Calculated properties

4Hc-tantalum diselenide, nanosheet, 4 monolayers by PBE+D3(BJ) → ⟨d_NN⟩ 2.595 Å, thickness t measured between outermost atomic centres 22.04 Å, mean interlayer spacing ⟨d⟩ 6.222 Å
stishovite (silicon dioxide) (P4_2/mnm), (110) face, 15.0-Å-thick slab by r²SCAN → conduction band minimum below the vacuum level 3.76 eV; vs measured: SiO2 (phase not stated): electron affinity 0.9 eV
trigonal ordered Sn0.25Ge0.75 (P3m1), neutral Ge vacancy (V(Ge)) (next to 4 Ge), 36-atom supercell, Ge-rich conditions by PET-OMat-S (machine-learned potential) → E_form 1.42 eV
FePtNi2 (Pmmm), (110) surface, 8.3 Å film by LDA → net magnetization 1.07 Bohr magnetons per atom
GeSiCSn (Pm), B substituting for C (next to 3 Si and 1 Sn), 16.7% B by r²SCAN → near-Fermi-level density of states (DOS, window half-width ≈ 0.4 eV) 0.076 states/eV per atom
tetragonal VIr3 (I4/mmm), neutral Ir vacancy (Vac(Ir)) (site 1 of 2), 32-atom simulation cell by PBE → near-Fermi-level density of states (DOS, window half-width ≈ 0.4 eV) 0.881 states/eV per atom
monoclinic ordered Sn0.5Ge0.5Te (Cm), (010) face, 6.4-Å-thick slab by PBE → conduction band minimum below the vacuum level 4.18 eV
monoclinic In2Al5GaN2As6 (Cm) by PBEsol0 (remark: doubtful: it includes the strain energy of another functional's geometry) → ΔH_mix relative to InGa3NAs3 (Pmm2) and InAl3NAs3 (Pmm2) 9.655 meV atom⁻¹
monoclinic In5GaTe3Se3 (Cm), nanosheet, 2 monolayers by PBE0@PBE → theoretical smallest valence-to-conduction band gap at the same k-point 2.242 eV
tetragonal lithium orthothiophosphate (I-42m) by SevenNet-0+D3(BJ) (machine-learned potential) → formation energy from the elements -1.03 eV per atom
B1 lead(II) telluride, substitutional Bi on the Pb site (Bi(Pb)), site fraction 1/16 by r²SCAN → theoretical widest gap in the density of states around E_F 0.869 eV, theoretical HOMO-LUMO energy gap ΔE_HL 0.000 eV; vs measured: undoped PbTe (cubic, Fm-3m): band gap 0.29 eV (300 K)
graphite (carbon) (P6_3/mmc), nanosheet, 5 monolayers by r²SCAN (remark: doubtful) → WF 4.37 eV; vs measured: C (graphene monolayer, P63/mmc): work function 4.63 eV (monolayer, ultraviolet photoelectron spectroscopy)